Simulation summary

formula	symmetry	theory	remark	enthalpy of formation [eV/atom]	measured
Re₆SnGeC₂	P4/mmm	MS2	doubtful: it includes the strain energy of another functional's geometry	0.58	-
Ga5P4Sb	I-4	MACE-MPA-0 (machine-learned potential)	-	-0.36	-
Pb₃HfNb₂O₉	P4/mmm	DFT (PBE)	-	-2.19	-
Sc2GeSb2Te7	P-3m1	PET-OMat-S (machine-learned potential)	doubtful: it includes the strain energy of another functional's geometry	-0.54	-
TaTi3Si2Ge2	Pmmm	WC	-	-0.46	-
BaCoPtAs₂	I4̄m2	PW91	not the ground state; doubtful: it includes the strain energy of another functional's geometry	-0.58	-
HfZr₂TiN₄	Pmm2	DFT (PBEsol)	-	-1.94	-
CsCl-type ThP	-	PBEsol+SOC	-	-1.24	ThP (Fm-3m): formation enthalpy -361.3 kJ/mol, or -1.872 eV/atom (298 K, relative to white phosphorus)
Zr₂Ir	I4/mcm	PET-MAD-S 1.6 (machine-learned potential)	-	-0.73	-
LaPt₂Si₂	I4/mmm	MACE-MPA-0 (machine-learned potential)	-	-1.04	-
ZrCuGa₂	P4/nmm	PET-MAD-S 1.6 (machine-learned potential)	-	-0.38	-
TaWTe₄	P6̄m2	DFT-LDA	-	-0.23	-
IrNiGe	Amm2	DFT (PBE)	-	-0.14	-
SnGe	F-43m	PW91	-	0.02	-
LuTaO4	P-4m2	DFT-LDA	-	-3.59	-
CaZn5	P6/mmm	MACE-MPA-0 (machine-learned potential)	-	-0.23	formation enthalpy -138.1 kJ/mol, or -0.2386 eV/atom (ξ)
IrSi	Pm3̄m	r2SCAN meta-GGA	doubtful: it includes the strain energy of another functional's geometry	-0.21	IrSi (Pnma): formation enthalpy -129 kJ/mol
Ge₂BiSb₃Te₈	Pm	DFT-LDA	doubtful: it includes the strain energy of another functional's geometry	0.00	-
Sc2Al3In3O12	R3	MACE-MPA-0 (machine-learned potential)	-	-2.68	-
Ba₅Ge₃H	I4/mcm	revPBE	doubtful: it includes the strain energy of another functional's geometry	-0.48	-
Cd₂Mg₂S₃Te	P3m1	DFT (PBE)	-	-0.93	-
CoAuSn2	P-3m1	DFT (PBEsol)	-	-0.19	-
HfGeO₄	P2₁/c	revPBE	doubtful: it includes the strain energy of another functional's geometry	-2.28	-
Al2TaBiO8	P2	r2SCAN meta-GGA	-	-2.57	-
Ti₃Ta₂Ru₄Cu	P4mm	MACE-MPA-0 (machine-learned potential)	-	-0.47	-
Pd₂HgMgO₄	C2/m	DFT-LDA	-	-1.00	-
Ga₄AlNAs₄	I4̄m2	DFT (PBEsol)	-	-0.22	-
MgCdZnTe₃	P3m1	DFT (PBE)	-	-0.58	-
Ni4P3S5	R3	DFT (PBEsol)	-	-0.44	-
Ca₂TiSnO₆	Pmm2	revTPSS	doubtful: it includes the strain energy of another functional's geometry	-2.66	-
FePb₂	P4₂/mnm	PET-OMat-S (machine-learned potential)	-	0.37	-
Al₂AsSb	R3m	PW91	doubtful: it includes the strain energy of another functional's geometry	-0.34	-